{"formula": "ThOTe", "sg": "P4/nmm, No. 129", "xc": "DFT (r2SCAN)", "calculated minimum vertical gap between the valence and conduction bands [eV]": 1.10, "experiment": "optical gap 1.45 eV (at an unstated temperature, by optical absorption, on a single crystal)"}
{"formula": "HfAlYCaO6", "sg": "P-1, No. 2", "xc": "hybrid DFT (HSE06)", "calculated minimum vertical gap between the valence and conduction bands [eV]": 6.69, "calculated band-gap energy (incl. SOC) [eV]": 6.61}
{"formula": "Al2MgTe4", "sg": "I-4, No. 82", "xc": "hybrid DFT (HSE06)", "calculated minimum vertical gap between the valence and conduction bands [eV]": 2.99, "calculated band-gap energy (incl. SOC) [eV]": 2.66}
{"formula": "Li6Gd2UN6", "sg": "P-31m", "xc": "hybrid DFT (HSE06)", "calculated minimum vertical gap between the valence and conduction bands [eV]": 2.56}
{"formula": "GaCsSe2", "sg": "C2/c, No. 15", "xc": "hybrid DFT (HSE06)", "calculated minimum vertical gap between the valence and conduction bands [eV]": 3.49, "calculated band-gap energy (incl. SOC) [eV]": 3.46, "mass density [g cm⁻³]": 4.16, "energy above the lowest-energy combination of other phases [meV/atom]": -43}
{"formula": "W3SbSe5", "sg": "Cm, No. 8", "xc": "r2SCAN+rVV10", "calculated minimum vertical gap between the valence and conduction bands [eV]": 0.58}
{"formula": "RuTeS", "sg": "P213, No. 198", "xc": "hybrid DFT (HSE06)", "calculated minimum vertical gap between the valence and conduction bands [eV]": 1.68, "calculated band-gap energy (incl. SOC) [eV]": 1.27}
{"formula": "LaP2O2N3", "sg": "P21/c, No. 14", "xc": "hybrid DFT (HSE06)", "calculated minimum vertical gap between the valence and conduction bands [eV]": 5.31}
{"formula": "Lu2Si2O7", "sg": "P41212", "xc": "hybrid DFT (HSE06)", "calculated minimum vertical gap between the valence and conduction bands [eV]": 7.12, "calculated band-gap energy (incl. SOC) [eV]": 6.99, "mass density [g cm⁻³]": 6.65, "energy above the lowest-energy combination of other phases [meV/atom]": 21, "experiment": "Lu2Si2O7 (C2/m): optical gap 7.15 eV (10 K, exciton peak in synchrotron VUV luminescence excitation); Lu2Si2O7 (type C (monoclinic), C2/m): density 6.02 g/cm³ (powder, 293 K, pycnometer)"}
{"formula": "Sc2CrO6", "sg": "I-42m", "xc": "hybrid DFT (HSE06)", "calculated minimum vertical gap between the valence and conduction bands [eV]": 3.62}
{"formula": "Ta2Mn2Cu3O12", "sg": "Pn-3, No. 201", "xc": "r2SCAN+U", "calculated minimum vertical gap between the valence and conduction bands [eV]": 1.96, "calculated band-gap energy (incl. SOC) [eV]": 1.57}
{"formula": "CuNa4Cl5", "sg": "C2/m, No. 12", "xc": "hybrid DFT (HSE06)", "calculated minimum vertical gap between the valence and conduction bands [eV]": 4.81}